Simulation summary

VMoS3Se (Cm) | rev-vdW-DF2 | cell volume per atom 17.8 Å3/atom
HgZn4SSe4 (F222) | Stillinger-Weber (force field) | cell volume per atom 23.2 Å3/atom
NiRu4 (Immm) | r2SCAN+rVV10 | cell volume per atom 12.9 Å3/atom
copper indium selenide (I-42m) | DFT-PBEsol | cell volume per atom 25.4 Å3/atom [experiment: CuInSe2 (I-42d): volume 24.29 Å³/atom (diffraction)]
zinc-blende iron mononitride | DFT-PBEsol | cell volume per atom 9.2 Å3/atom [experiment: volume 9.99 Å³/atom (diffraction)]
Ru3CuAl8 (Immm) | MACE-MPA-0 (machine-learned potential) | cell volume per atom 13.9 Å3/atom
NiGeO3 (R-3) | PET-OMat-S (machine-learned potential) | cell volume per atom 10.0 Å3/atom
Nb2FeS6 (Cm) | BEEF-vdW | cell volume per atom 19.7 Å3/atom